First-principles data

A 2D sheet of BrNW was studied in MS2 (remark: doubtful), where its E$_{vac}$ − E$_F$ equals 5.20 eV.

CoCu$_2$Ni (space group Pmm2, no. 25) (+1.5% uniaxial strain along [001], other dimensions held) was studied in DFT-PBE, where its total magnetic moment per atom equals 0.51 μB per atom.

Within DFT-PBEsol, Hf3NbO8 (space group Pm-3m) (+3% biaxial strain in the (001) plane, other dimensions held) (remark: doubtful: the average over energy may be far from the value at the Fermi level itself, and can even change the other way) is found to have a D(E) averaged from about 0.4 eV below to about 0.4 eV above E$_F$ of 0.331 states/eV per atom.

Within PET-OMat-S (machine-learned potential), As$_3$Hg$_4$Rb (space group P4/mmm, no. 123) (remark: doubtful: it relaxed to a cell whose proportions differ from the given one's by over 8%) is found to have a lowest q = 0 optical phonon frequency ν$_{opt}$ (minus sign if imaginary) of 15.86 cm⁻¹.

S$_3$SeW$_2$ (space group Pmm2, no. 25) (+1% uniaxial strain along [001]) was studied in PBE+D3(BJ), where its volume equals 18.2 Å³ per atom.

1T-PtSe2 (space group P-3m1) was studied in PBE+D3(BJ), where its bulk modulus B equals 71 GPa.

S$_3$SeSn$_2$Zn$_2$ (space group Pm, no. 6) was studied in DFT-PBEsol, where its volume equals 21.1 Å³ per atom.

Within WC, HfO$_4$Sn (space group Cmmm, no. 65) is found to have a computed minimum direct band gap of 2.312 eV.

Within DFT (r2SCAN), O$_4$SiSn (space group Pmma, no. 51) (at 6 GPa) is found to have an a-axis lattice constant of 5.405 Å, a unit cell dimension b of 5.583 Å, a c-axis lattice parameter of 8.372 Å, a ρ of 2.771 g/cm^3, a mean NN distance of 1.681 Å and a shortest O nearest-neighbour distance of 1.585 Å.

Al$_{10}$CoTi$_5$ (space group P4mm, no. 99) was studied in PET-OMat-S (machine-learned potential), where its bulk modulus B equals 111 GPa.

C$_5$Hf$_8$ (space group R$\bar{3}$m, no. 166) was studied in rev-vdW-DF2 (remark: doubtful: it includes the strain energy of another functional's geometry), where its formation enthalpy equals -0.85 eV/atom.

Within DFT-PBE, BaAl4 (space group I4/mmm) (-3% biaxial strain in the (100) plane) is found to have a c-axis lattice parameter of 10.99 Å, a ρ of 3.564 g/cm^3, a mean NN distance of 2.812 Å, a shortest Ba nearest-neighbour distance of 3.484 Å, a maximum distance from Ba to its first-shell neighbors of 3.635 Å and a strain along the (100) plane normal of 2.245 %. In experiments on unstrained BaAl4 (BaAl4 type, I4/mmm), c = 11.25 Å. In experiments on unstrained BaAl4 (I4/mmm), the density is 3.54 g/cm³ (X-ray density).

Within DFT-PBEsol, HgTe (space group F-43m) (remark: without LO-TO splitting) is found to have a highest Γ-point phonon frequency of 110 cm⁻¹. In experiments on HgTe (zinc blende, F-43m), the highest zone-centre phonon is 116 cm⁻¹ (film, 1.5 K, resonant Raman scattering).

Within PET-OMat-S (machine-learned potential), Al$_2$BiLaO$_6$ (space group I$\bar{4}$2m, no. 121) (remark: without LO-TO splitting) is found to have a highest Γ-point phonon frequency of 721 cm⁻¹.

quartz-type gallium(III) phosphate (+3% shear strain between [1-100] and [0001]) was studied in DFT-PBE, where its energy relative to the unstrained structure equals 1.430 meV atom⁻¹ and its shear component of the stress tensor equals 1.122 GPa.

Fe$_6$SiZn (space group P2/m, no. 10) (-0.8% uniaxial strain along [100]) was studied in DFT-PBE, where its volume equals 11.7 Å³ per atom.

Within DFT (r2SCAN), rosiaite-type lead metaantimonate is found to have a lowest q = 0 optical phonon frequency ν$_{opt}$ (minus sign if imaginary) of 73.70 cm⁻¹, a direction-averaged optical dielectric constant of 4.079 and a directionally averaged long-wavelength refractive index of 2.020. In experiments on it, the refractive index is 2.092 (at 589 nm, in the basal plane, immersion in Cargille liquids).

Cd$_2$SeTe (space group Cm, no. 8) (+3% uniaxial strain along [010]) was studied in DFT-PBE, where its hole conductivity effective mass (directional harmonic mean) equals 0.143 m0, its energy relative to the unstrained structure equals 3.338 meV atom⁻¹ and its stress along the uniaxial loading direction (positive for tension) equals 1.123 GPa.

NbO$_6$Sr$_2$Zr (space group P4/mmm, no. 123) (at 2 GPa) was studied in DFT-PBE, where its computed bandgap equals 0.00 eV.

Within RPBE, AlBa$_4$Sn$_3$ (space group Pmm2, no. 25) is found to have a volume of 41.2 Å³ per atom.

ZnO (space group P42/mnm) (-2.25% uniaxial strain along [100], other dimensions held) was studied in DFT-PBEsol, where its lowest q = 0 optical phonon frequency ν$_{opt}$ (minus sign if imaginary) equals 39.37 cm⁻¹.

Within DFT-PBE, Ba$_2$O$_6$TiZr (space group Pmm2, no. 25) is found to have a CBM effective mass of 0.74 m0.

La$_3$NbO$_7$ (space group Cmcm, no. 63) (-1.2% biaxial strain in the (001) plane) was studied in DFT (r2SCAN), where its a-axis lattice constant equals 11.05 Å, its unit cell dimension b equals 7.465 Å, its c-axis lattice parameter equals 7.843 Å, its ρ equals 6.382 g/cm^3, its mean NN distance equals 2.148 Å and its shortest Nb nearest-neighbour distance equals 1.983 Å. Experiment gives La3NbO7 (Cmcm) a = 11.167, b = 7.629, c = 7.753 Å (diffraction, on the paper's own axes).

A 2D sheet of Sb$_4$Se$_3$Te$_3$ was studied in PBE+D3(BJ), where its CBM effective mass equals 0.12 m0.